DFT results

Within PBEsol, MgTiZn (P4/nmm) (lattice fixed to that of MgHfZn) (remark: without LO-TO splitting) is found to have a highest-frequency Γ mode without LO–TO splitting of 242 cm⁻¹.
LaNi3Zn2 (Cmmm) was studied in MACE-MPA-0 (machine-learned potential) (remark: without LO-TO splitting), where its highest-frequency Γ mode without LO–TO splitting equals 223 cm⁻¹.
Within PET-OMat-S (machine-learned potential), ordered AlP$_{0.25}$As$_{0.5}$Sb$_{0.25}$ (I-42m) (under uniaxial strain of +2% in the [100] direction) (remark: without LO-TO splitting) is found to have a highest-frequency Γ mode without LO–TO splitting of 390 cm⁻¹.
In5Al3Sb8 (Cm) was studied in MACE-MPA-0 (machine-learned potential) (remark: without LO-TO splitting), where its highest-frequency Γ mode without LO–TO splitting equals 289 cm⁻¹.
Cs$_2$WO$_4$ (I-42m) was studied in HSE12 (remark: without LO-TO splitting), where its highest-frequency Γ mode without LO–TO splitting equals 967 cm⁻¹.
Al$_4$NP$_3$ (P3m1) was studied in MACE-MPA-0 (machine-learned potential) (remark: without LO-TO splitting), where its highest-frequency Γ mode without LO–TO splitting equals 671 cm⁻¹.
Li$_3$PTeSe$_3$ (Cm) was studied in optB88-vdW (remark: without LO-TO splitting), where its highest-frequency Γ mode without LO–TO splitting equals 408 cm⁻¹.
monoclinic GaTe (under uniaxial strain of +4.5% in the [010] direction) was studied in r²SCAN+D3(BJ) (remark: without LO-TO splitting), where its highest-frequency Γ mode without LO–TO splitting equals 282 cm⁻¹. In the lab, unstrained GaTe (C2/m) shows a highest zone-centre phonon of 284 cm⁻¹ (Raman scattering).